Compound  Symmetry  System  Functional  Remark  Result  observed
HfNi₇  No. 187  -  DFT (r2SCAN)  -  net spin moment 0.3 Bohr magnetons per atom  -
TiNbMo5  Fmm2  +1% uniaxial strain along [010]  v2-sregTM  -  electronic density of states near the Fermi level (within about 0.2 eV) 0.834 states/eV per atom  -
YRu  No. 221  -  PET-OMAD-S (machine-learned potential)  -  bulk elastic modulus 111 GPa  -
NaInAsH  No. 186  -  DFT (r2SCAN)  -  hole conductivity effective mass (directional harmonic mean) 0.965 m0; G_VRH 20.78 GPa; Hill-averaged Young's modulus 51.01 GPa; C11 83.29 GPa; C12 26.56 GPa  -
Cd₂In₃MnS₈  No. 166  -  hybrid DFT (HSE06)  -  calculated E_g 0.0 eV  -
In₂AlAs₃  No. 8  -  DFT (PBEsol)  -  hole conductivity effective mass (directional harmonic mean) 0.078 m0  -
WMoSSe3  Pm  -1.6% uniaxial strain along [010]  mBJ  -  calculated direct gap E_g,dir 1.344 eV  -
CrPt₃  No. 59  -  PET-OMat-S (machine-learned potential)  not the ground state  lowest Γ-point phonon frequency excluding acoustic modes (imaginary reported as negative) 64.92 cm-1  -
Hf5TaVC3  P3m1  at 3 GPa  PBEsol+DMFT  -  long-time d-shell moment in the paramagnet (maximum over sites) 1.464 μB; maximum equal-time d-shell moment 2.352 μB; quasiparticle mass enhancement 1/Z 1.771  -
Nb3Au2  I4/mmm  -  TM  -  electronic density of states near the Fermi level (within about 0.2 eV) 0.677 states/eV per atom  -
Mn₄Fe₂GaSn  No. 47  -  PET-OMat-S (machine-learned potential)  -  bulk elastic modulus 81 GPa  -
Cs2SiF6  Fm-3m  +2% biaxial strain in the (111) plane  DFT (r2SCAN)  -  V/N 20 Å³ per atom  unstrained Cs2SiF6 (Fm-3m): volume 19.52 Å³/atom (diffraction)
zinc tin antimonide  No. 122  +1.5% [100] uniaxial strain  DFT (PBEsol)  -  V/N 31 Å³ per atom  -
Ni₃Pd₃Sn₂  No. 11  under +4.5% shear between [001] and [010]  vdW-DF2  -  electronic density of states near the Fermi level (within about 0.4 eV) 0.672 states/eV per atom  -
ordered Ge₀.₅Si₂.₅N₄  No. 216  -  HSE06@PBE  -  calculated direct gap E_g,dir 4.870 eV  -
AgIn₂Sb  No. 123  -  DFT (PBEsol)  -  heat of formation 0.1 eV/atom  -